ScInZn2Rh2O8 (C2/m) was studied in AM05, where its cell volume per atom equals 11.6 Å³/atom.
Within GGA-PBEsol, Cs2MoOBr5 (I4mm) ((001) plane strained biaxially by -1.5%) is found to have a cell volume per atom of 32.4 Å³/atom.
hafnium nickel copper silicide (HfNiCuSi2) (I-4m2) was studied in AM05, where its cell volume per atom equals 13.4 Å³/atom.
Within HSE06 hybrid DFT, intermetallic MgZrRuRh (F-43m) is found to have a cell volume per atom of 15.9 Å³/atom.
ordered Ga0.4Al0.6P (I-4m2) was studied in GGA-PBEsol, where its cell volume per atom equals 20.3 Å³/atom.
Within GGA-PBEsol, ordered ZnSn0.5Si0.5As0.5P1.5 (P1) is found to have a cell volume per atom of 21.1 Å³/atom.
Within DFT-LDA, antifluorite Be2Si is found to have a cell volume per atom of 11.9 Å³/atom.
Within PET-MAD-S 1.6 (machine-learned potential), intermetallic Cu4ZnSn (F-43m) is found to have a cell volume per atom of 13.7 Å³/atom.
intermetallic La2Ni2Al (Immm) was studied in GGA-PBEsol, where its cell volume per atom equals 20.0 Å³/atom.
Within r2SCAN meta-GGA, bcc W is found to have a cell volume per atom of 15.9 Å³/atom. When it is measured, the volume is 15.85 Å³/atom (diffraction).
Within WC, Mg2SSe (R-3m) (at 5 GPa) is found to have a cell volume per atom of 17.7 Å³/atom.
YB2C2 (P4/mbm) was studied in GGA-PBEsol, where its cell volume per atom equals 10.0 Å³/atom.
SnGe (P3m1) was studied in r2SCAN meta-GGA, where its cell volume per atom equals 28.8 Å³/atom.
HgZnSe2 (R3m) was studied in HSE06 hybrid DFT, where its cell volume per atom equals 26.2 Å³/atom.
Within vdW-DF3-opt1, cadmium zinc selenide (Cd2ZnSe3) (I-4m2) (under 3 GPa) is found to have a cell volume per atom of 24.8 Å³/atom.
HfSnSe2Te2 (P-3m1) was studied in rev-vdW-DF2, where its cell volume per atom equals 29.0 Å³/atom.